DFT results

SOGGA gives CsTlO2 (#160) (remark: doubtful) an ε(0) of 15.5.
PBEsol gives TiCo2Ge (I4/mmm) a calculated band gap of 0.00 eV.
LDA gives ordered Sr0.5Ca0.5AuZn (#164) a volume of 21.7 A^3/atom.
HSE06 predicts that AlZn3 (R-3m) (-1.5% biaxial strain in the (0001) plane) (remark: doubtful: it relaxed to a cell whose proportions differ from the given one's by over 8%; without LO-TO splitting) has a highest-frequency Γ mode without LO–TO splitting of 260 cm⁻¹.
PBEsol predicts that Ca2NI (P63/mmc) (at 1.5 GPa) has a lowest ω_opt(Γ) (< 0 if imaginary) of 55.32 cm⁻¹, an average ε∞ of 5.913, a polarization-averaged long-wavelength refractive index of 2.432 and a refractive index difference ne − no of 0.014.
HSE12s gives TaNbV3 (#8) (P = 12 GPa) a volume of 14.3 A^3/atom.
SCAN+rVV10 gives AgCdInS3 (Cm) a volume of 24.4 A^3/atom.
PBEsol+D3(BJ) predicts that MgAl4As4Se (#160) has a volume of 23.1 A^3/atom.
r2SCAN predicts that Cu4Sn (#87) ((001) biaxial strain, ε = +1.6%) has a lowest ω_opt(Γ) (< 0 if imaginary) of 98.93 cm⁻¹.
PBEsol predicts that Mg2SnPbS2Se2 (#8) (uniaxial [001] strain of +2%) (remark: without LO-TO splitting) has a highest-frequency Γ mode without LO–TO splitting of 246 cm⁻¹.
HSE06 predicts that ordered Rb0.5Na0.5InBr2 (#10) (remark: doubtful) has a direction-averaged hole mass mh (harmonic mean) of 1.415 m_e.
PET-OMAD-S (machine-learned potential) predicts that beta-Ti3Au has a volume of 16.0 A^3/atom. Experiment gives it a volume of 16.54 Å³/atom (diffraction).
r2SCAN predicts that Ba2TlInBr5Cl (P1) (remark: without LO-TO splitting) has a highest-frequency Γ mode without LO–TO splitting of 181 cm⁻¹.
PBEsol gives HfTaInAl (#99) (remark: doubtful) a mean carrier speed at the Fermi energy of 4.179 10⁵ m/s, a bare c-axis plasma frequency ωp,c of 3.726 eV and an out-of-plane (c-axis) ρλ product of 23.45 10⁻¹⁶ Ω m².
LDA gives MoPt5 (#189) an electronic DOS in a window of about ±0.2 eV centered on the Fermi energy of 1.171 states/eV per atom.
PET-MAD-S 1.6 (machine-learned potential) gives ScAuPb (#216) (remark: without LO-TO splitting) a highest-frequency Γ mode without LO–TO splitting of 185 cm⁻¹.
LDA gives ordered Ba0.25Sr0.75S (#123) a volume of 27.3 A^3/atom.
PBEsol gives V2BC (Amm2) (on the lattice of Ti2BC) a lowest ω_opt(Γ) (< 0 if imaginary) of 219.0 cm⁻¹.
r²SCAN+D3(BJ) predicts that Cs2Na2OAt2 (I4/mmm) has a volume of 36.0 A^3/atom.
PBEsol predicts that LiGeNO (#160) has a volume of 10.7 A^3/atom.
r2SCAN predicts that ordered AlTlS0.5Se1.5 (#156) has a formation energy of -0.83 eV per atom.
PBEsol predicts that YRhAu2 (#123) has an electronic DOS in a window of about ±0.2 eV centered on the Fermi energy of 0.141 states/eV per atom, a GH of 51.28 GPa, a Hill Young's modulus EH of 138.3 GPa, an elastic stiffness coefficient c11 of 220.7 GPa, an elastic stiffness coefficient c12 of 102.0 GPa and an elastic stiffness coefficient c13 of 129.6 GPa.
PBEsol+DMFT gives Z phase (TaCrN) a maximum dynamically screened moment of a d shell in the paramagnetic state of 0.017 μB, a largest instantaneous d-shell magnetic moment of 1.873 μB and an effective mass enhancement of 1.196.
r2SCAN gives GaAl2BN4 (#121) ((001) biaxial strain, ε = -2%) an E_strained − E_unstrained of 9.594 meV/atom and a mean biaxial stress (tension positive) of -8.205 GPa.